Formula	Symmetry	Case	Functional	Volume per atom [Å^3/atom]	observed
AgNa$_{2}$K$_{3}$Te$_{3}$	Amm2	-	BEEF-vdW	34	-
CuKSe	P6$_{3}$/mmc	-	DFT-LDA	22	volume 24.06 Å³/atom (diffraction)
HgRh$_{2}$Nb	I4/mmm	ε$_{biax}$ = -1% in the (001) plane	BEEF-vdW	16	-
TiCdLiNaO$_{4}$	I$\bar{4}$	ε$_{biax}$ = +3% in the (001) plane	GGA-PBEsol	13	-
AlCdAgSe$_{3}$	Cm	-	r2SCAN+D3(BJ)-ATM	26	-
ScAu2AgGa2	P-3m1	-	MACE-MPA-0 (machine-learned potential)	18	-
FeMg$_{2}$H$_{6}$	Fm$\bar{3}$m	-	r²SCAN	7	volume 7.38 Å³/atom (diffraction)
BiSn$_{2}$SbS$_{5}$	R3m	-	rVV10	27	-
Hf$_{2}$Si	I4/mcm	-	r²SCAN	19	-
Ag$_{2}$LuYSr$_{2}$Se$_{6}$	Cm	-	PET-MAD-S 1.6 (machine-learned potential)	26	-
AgBr	F$\bar{4}$3m	-	MS0	31	AgBr (Fm-3m): volume 24.07 Å³/atom (diffraction)
La$_{4}$AsTe$_{3}$	Cmmm	-	BEEF-vdW	34	-
In3AlO6	P-6m2	+1.6% uniaxial strain along [11-20]	GGA-PBEsol	12	-
Si$_{2}$S$_{3}$	R$\bar{3}$m	-	r2SCAN+rVV10+SOC	17	-
SnCdCu$_{2}$Se$_{2}$Te$_{2}$	Fmm2	-	BEEF-vdW	29	-
CoBa$_{3}$N$_{2}$O	P4/mmm	-	GGA-PBEsol	21	-